First-principles data

Crystal; Space group; Case; experimental value; Method; Remark; Atomic volume [A^3/atom]
orthorhombic HfSi; Cmmm; -; HfSi (Pnma): volume = 16.97 Å³/atom (diffraction); PET-OMat-S (machine-learned potential); -; 18
Pt3Se; Cmcm; at 8 GPa; -; PBEsol; -; 16
monoclinic C₁₀H₁₀Cl₄N₂Pt; C2/m; at 3 GPa; C10H10Cl4N2Pt (C2/m) at ambient pressure: volume = 11.74 Å³/atom (173 K, diffraction); r²SCAN+rVV10+SOC; -; 10
rhombohedral SnCr₂NiO₆; R3; +0.75% (112̄0) biaxial strain; -; rigid-ion Morse (force field); -; 11
rhombohedral CdCo₂RhSc₄; R3̄m; -; -; PBEsol; -; 17
cubic Hf₃MgC; Pm3̄m; -; -; SCAN; -; 18
tetragonal Mg₄Y₃Sr; P4/mmm; -; -; mBEEF; -; 30
C4Cl4S3; P-1; -; volume = 21.18 Å³/atom (180 K, diffraction); HSE06+D3(BJ); -; 21
orthorhombic Ir₃Al₅Rh; Imm2; -; -; MACE-MPA-0 (machine-learned potential); -; 14
InP; P63/mmc; -; InP (F-43m): volume = 25.03 Å³/atom (diffraction); GFN1-xTB (tight binding); -; 21
In3GaAs2Sb2; Pmm2; +1.5% biaxial strain in the (001) plane; -; GAM; -; 34
tetragonal ordered Sr₃Al₀.₅Ga₀.₅O; P4/mmm; P4/mmm-type order, 33% pairs of dissimilar atoms; -; PBEsol; -; 26
orthorhombic Co₂CrB₄; Immm; -; -; r2SCAN; -; 8
UOsGa5; P4/mmm; +3% biaxial strain in the (100) plane; -; PBEsol; -; 18
tetragonal ordered Hf₀.₅Zr₀.₅Si; P4/mmm; under uniaxial strain of +1% in the [100] direction; -; r2SCAN; -; 19
monoclinic PdTa₂S₆; C2/m; +3% (100) biaxial strain; unstrained PdTa2S6 (C2/m): volume = 19.25 Å³/atom (diffraction); HSE06+D3(BJ); -; 19
hexagonal NpP; P6₃/mmc; -; -; PBEsol; -; 21
Fe2WCSn; P4/mmm; -; -; PBEsol; -; 13
trigonal Al₂Mg₂Se₅; P3̄m1; at 3 GPa; -; HSE06+D3; -; 22
tetragonal Bi₂Ba₅OTe; P4/mmm; -; -; HSE06; -; 39
monoclinic C₆H₁₁I₃N₂O; P2₁/c; -; volume = 13.64 Å³/atom (150 K, diffraction); HSE06; -; 16
tetragonal PoCl₂; P4/mmm; starting from the P4/mmm structure; PoCl2 (Pmmm): volume = 23.77 Å³/atom (diffraction); MS1; -; 28
tetragonal RhRu₂Fe; I4̄m2; -; -; r2SCAN; not the ground state; 13
cubic ordered Zr₀.₇₅Ti₀.₂₅S₂; P4̄3m; -; -; r²SCAN-L; -; 20